Calculated properties

La3GeN [Pm-3m] was studied in PET-OMat-S (machine-learned potential), where its volume equals 25.4 A^3/atom. Within PBEsol, CoVGe [Pnma] (-1.6% biaxial strain in the (001) plane) (remark: doubtful: the average over energy may be far from the value at the Fermi level itself, and can even change the other way) is found to have a density of states within about 0.4 eV of the Fermi energy of 0.908 states/eV per atom. Within PBEsol, LuSiO [R-3m] (remark: without LO-TO splitting) is found to have a highest Γ-point phonon frequency of 463 cm-1. NbSn2Se2S4 [C2/m] was studied in r2SCAN+D3(BJ), where its calculated band gap Eg equals 0.00 eV. PdPt9Mg2 [P4/mmm] was studied in HSE06, where its bulk modulus equals 222 GPa. B2 AlCo [Pm-3m] was studied in WC, where its ΔEf equals -0.62 eV atom⁻¹. As measured, it has a formation enthalpy of -108.4 kJ/mol (B2). Within r²SCAN, Ni2SrSi2 [I4/mmm] is found to have a ΔEf of -0.56 eV atom⁻¹. TiSn2 [Fddd] was studied in BLYP, where its density of states within about 0.4 eV of the Fermi energy equals 0.749 states/eV per atom. CoMoSi [Pnma] was studied in r²SCAN, where its volume equals 12.4 A^3/atom. Within HSE06+D3, Sn3CdO4 [I4mm] (at 4 GPa) is found to have a volume of 15.5 A^3/atom. Ni2PtPdTi4Si4 [Pm] was studied in HSE06, where its ⟨dNN⟩ (Ti site, 10-fold coordination) equals 2.693 Å. Within r²SCAN, NiCoLuAs2 [P4/nmm] is found to have a calculated band gap Eg of 0.00 eV. TaAs2 [C2/m] (+1% biaxial strain in the (001) plane) was studied in r²SCAN, where its strain-induced change in total energy equals 3.335 meV atom⁻¹ and its ⟨σ∥⟩ (tension positive) equals 2.953 GPa. Within OFR2, HfW2CrN2 [P4mm] (on the lattice of TiW2CrN2) is found to have a calculated band gap Eg of 0.00 eV. Within rigid-ion Morse (force field), ZnO [R3m] is found to have a volume of 11.6 A^3/atom. In experiments on ZnO (P63mc), the volume is 11.90 Å³/atom (298 K, diffraction). RuPt6Ni [P4/mmm] (on the lattice of RuIr6Ni) was studied in SevenNet-0 (machine-learned potential), where its bulk modulus equals 337 GPa. Within r²SCAN, Co3MnLa2As4 [P-4m2] is found to have a ΔEf of -0.80 eV atom⁻¹. AgNiIr2Co2 [Amm2] was studied in PBEsol, where its volume equals 12.7 A^3/atom. BaPt2P [I41/amd] (+1.5% biaxial strain in the (110) plane) was studied in r2SCAN+SOC, where its density of states within about 0.2 eV of the Fermi energy equals 0.323 states/eV per atom. Within LDA, BiAgCa [P63mc] is found to have a volume of 24.8 A^3/atom. Within HSE06, RhIrBa2Sb2F2 [P-4m2] is found to have a density of states within about 0.2 eV of the Fermi energy of 0.323 states/eV per atom. LiMnAs [P4/nmm] (-0.5% biaxial strain in the (100) plane) was studied in PBEsol, where its volume equals 16.5 A^3/atom. Experimentally, unstrained LiMnAs (P4/nmm) has a volume of 18.72 Å³/atom (diffraction). ScHSSe [Cmc21] (+2% biaxial strain in the (010) plane) was studied in r2SCAN+rVV10, where its electron band mass equals 1.05 m0. Al3In2As4Sb [I-4m2] was studied in HSE06, where its unit-cell parameter a equals 4.198 Å, its c lattice constant equals 29.75 Å, its calculated density equals 4.637 g/cm3 and its avg. NN distance rNN equals 2.532 Å. Pt2VHfSe8 [P2/m] (spins alternating (100) planes) was studied in r2SCAN+D3(BJ), where its density of states within about 0.4 eV of the Fermi energy equals 0.406 states/eV per atom, its largest single-site spin moment (m_max) equals 1.551 μ_B and its total energy referenced to the ferromagnetically initialised calculation equals 61.62 meV per V atom. AlCu4Pt2 [C2/m] was studied in EAM (force field) (remark: doubtful: it relaxed to a cell whose proportions differ from the given one's by over 8%), where its volume equals 12.8 A^3/atom. Within PBEsol, FeCr3 [Cmcm] (-2.4% biaxial strain in the (001) plane) is found to have a volume of 10.7 A^3/atom. Within SevenNet-l3i5 (machine-learned potential), LaSiNbO6 [P-31c] is found to have a ΔEf of -2.87 eV atom⁻¹. Zn2Cd2STe3 [R3m] (on the lattice of Mg2Zn2STe3) was studied in PBEsol, where its bulk modulus equals 52 GPa. Within HSE06+D3, fcc Ar [Fm-3m] (at 1.5 GPa) is found to have a calculated direct band gap of 10.52 eV and a harmonic mean of the directional hole effective masses of 2.110 m0. In experiments on Ar (Fm-3m) at ambient pressure, the band gap is 14.2 eV (exciton series limit in absorption and reflection). Within r²SCAN, Al4Ru5Nb [P4/mmm] is found to have a volume of 13.8 A^3/atom. Within MN15-L, Se2S [P21] is found to have a harmonic mean of the directional hole effective masses of 0.997 m0.